Calculated properties

crystal & symmetry & experimental value & theory & result \\
\hline
Ta5Nb & P4/mmm & - & WC & theoretical electronic band gap 0.00 eV \\
full-Heusler LiRhGa$_2$ & - & volume 13.55 Å³/atom (diffraction) & SG4 & atomic volume 13.4 Å^3/atom \\